{"compound": "NiCu", "space_group": "R-3m", "system": "(10-11) surface, 8.5 Å film", "method": "hybrid DFT (HSE06)", "calculated VBM–CBM gap [eV]": 0.00}
{"compound": "intermetallic Hf2ZrCu5", "space_group": "I4/mmm", "method": "DFT (r2SCAN)", "calculated VBM–CBM gap [eV]": 0.00}
{"compound": "(100)-oriented ordered PdSe0.5S1.5 surface", "space_group": "P21", "system": "17.3 Å film", "method": "DFT (PBEsol)", "calculated VBM–CBM gap [eV]": 0.00}
{"compound": "intermetallic Be2Zr", "space_group": "P6/mmm", "method": "r²SCAN+D3(BJ)", "calculated VBM–CBM gap [eV]": 0.00}
{"compound": "1T-TiS2", "space_group": "P-3m1", "system": "sheet, 1 layer", "method": "rev-vdW-DF2", "calculated VBM–CBM gap [eV]": 0.00, "observed": "TiS2 (P-3m1): band gap = 1.0 eV (film, 1 layer, ARPES)"}
{"compound": "K4CdBi2", "space_group": "R-3m", "method": "hybrid DFT (HSE06)", "calculated VBM–CBM gap [eV]": 0.83}
{"compound": "LaPdSb2 (lanthanum palladium antimonide)", "system": "(100) film, about 9 Å thick", "method": "hybrid DFT (HSE06)", "calculated VBM–CBM gap [eV]": 0.00}
{"compound": "Ca4PtAu", "space_group": "C2/c", "system": "(001) surface, 8.2 Å film", "method": "WC", "calculated VBM–CBM gap [eV]": 0.00}
{"compound": "HfPdCuSi2 (hafnium palladium copper silicide)", "space_group": "I-4m2", "system": "(100) surface plane, 5.6 Å film", "method": "HSE12s", "calculated VBM–CBM gap [eV]": 0.00}
{"compound": "Nb3TeI7", "space_group": "P3m1", "system": "sheet, 1 layer", "method": "HSE12s", "calculated VBM–CBM gap [eV]": 1.34}
{"compound": "(110)-oriented intermetallic Sc3HfCu2 surface", "space_group": "P4/mmm", "system": "4.5 Å film", "method": "r²SCAN+SOC", "calculated VBM–CBM gap [eV]": 0.00}
{"compound": "TiNb2C (titanium niobium carbide)", "space_group": "P63/mmc", "system": "(10-10) surface plane, 8.0 Å film", "method": "hybrid DFT (HSE06)", "calculated VBM–CBM gap [eV]": 0.00}
{"compound": "Cs2SnBr4I2", "space_group": "I4/mmm", "method": "hybrid DFT (HSE06)", "calculated VBM–CBM gap [eV]": 1.94, "observed": "Cs2SnBr4I2 (alloy, Fm-3m): band gap = 1.63 eV (film, from diffuse reflectance spectra)"}
{"compound": "intermetallic Hf2ZnIn", "space_group": "P4/mmm", "method": "hybrid DFT (HSE06)", "calculated VBM–CBM gap [eV]": 0.00}
{"compound": "(010)-oriented ordered Sc2S2.5Se0.5 surface", "space_group": "C2/m", "system": "5.5 Å film", "method": "hybrid DFT (HSE06)", "calculated VBM–CBM gap [eV]": 1.51}
{"compound": "(101)-oriented intermetallic Ba5Ag surface", "space_group": "P4/mmm", "system": "8.1 Å film", "method": "HISS", "calculated VBM–CBM gap [eV]": 0.00}